Computed values

Pt2Ni2SiGe3 (space group Pm); GGA-PBE; mean atomic volume 15.1 Å³ per atom
K4SbTaO6 (space group P3); GGA-PBE (remark: doubtful); reciprocal of the direction-averaged inverse hole effective mass 6.712 mₑ
Fe2Pt3PdNi2 (space group Pmm2), -1.6% axial strain in the [001] direction; GGA-PBE; average DOS within approximately ±0.2 eV of the Fermi level 0.875 states/eV per atom; spin polarization near E_F -51.33 %; largest on-site spin moment 3.133 Bohr magnetons
zinc-blende GaN, (001) biaxial strain, ε = +1.6%; GGA-PBE; mean atomic volume 12.1 Å³ per atom [measured: unstrained GaN (P63mc): volume = 11.52 Å³/atom (diffraction)]
fcc Ag; EAM (force field); incompressibility 104 GPa [measured: bulk modulus = 100 GPa (fcc)]
Co2PGe (space group P-6m2); GGA-PBEsol; mean atomic volume 12.3 Å³ per atom
Nb5MoN6 (space group P-6m2), (0001) biaxial strain, ε = -1%; LDA; mean atomic volume 10.0 Å³ per atom
CdZnSe2 (space group P3m1), -2% uniaxial strain along [1-100]; HSE06@PBE; calculated E_gap 1.57 eV [measured: unstrained CdZnSe2 (alloy, F-43m): band gap = 2.1 eV (experimental value quoted from Adachi's 2009 compilation)]
In2Al3P2As3 (space group R3m); MACE-MPA-0+D3(BJ) (machine-learned potential); minimum optical phonon frequency ω_min at the Γ point (imaginary modes negative) 40.30 cm⁻¹
Pb3Hf2SnO9 (space group P4mm); GGA-PBEsol; average electron effective mass 0.33 mₑ
HfTi2Nb2N5 (space group R3m), -3% uniaxial strain along [11-20], other dimensions held; r²SCAN; calculated E_gap 0.00 eV
ZrHfO4 (space group P-4m2), external pressure of 6 GPa; GGA-PBE; minimum optical phonon frequency ω_min at the Γ point (imaginary modes negative) 98.29 cm⁻¹
LuAg2GaO4 (space group P-1), ordered variant in P-1; MACE-MPA-0 (machine-learned potential); incompressibility 123 GPa
Sc2HgS2Te2 (space group R3m); PBE+D3(BJ); formation energy per atom -0.88 eV/atom
LiMnVF6 (space group P4_2nm); MS2; net magnetic moment μ 0.78 μB per atom
RuCo2TiSi8 (space group P4/mmm); SevenNet-l3i5 (machine-learned potential); incompressibility 143 GPa
Cd3Zn3S5Se (space group P3m1), +3% axial strain in the [11-20] direction; LDA; calculated E_gap 0.96 eV
Ba2TiSnO6 (space group P4/mmm), -1.2% axial strain in the [001] direction; GGA-PBE; elastic strain energy 1.472 meV per atom; uniaxial stress (tension positive) -2.717 GPa
WAs2 (space group I4/mmm); GGA-PBEsol; minimum optical phonon frequency ω_min at the Γ point (imaginary modes negative) 129.2 cm⁻¹
BaCr2Sb2S (space group P4/mmm); PET-OMat-S (machine-learned potential); incompressibility 58 GPa
Co3LaB (space group Pm-3m); LDA; mean atomic volume 12.3 Å³ per atom
NbSe2, sheet; RPBE; average DOS within approximately ±0.2 eV of the Fermi level 0.928 states/eV per atom
Pt3Ni5Ge3Si5 (space group Pm); SevenNet-l3i5 (machine-learned potential) (remark: without LO-TO splitting); maximum zone-center phonon frequency (no LO-TO splitting) 382 cm⁻¹
CoNiGeSi (space group P2_1/m); r²SCAN; average DOS within approximately ±0.2 eV of the Fermi level 0.292 states/eV per atom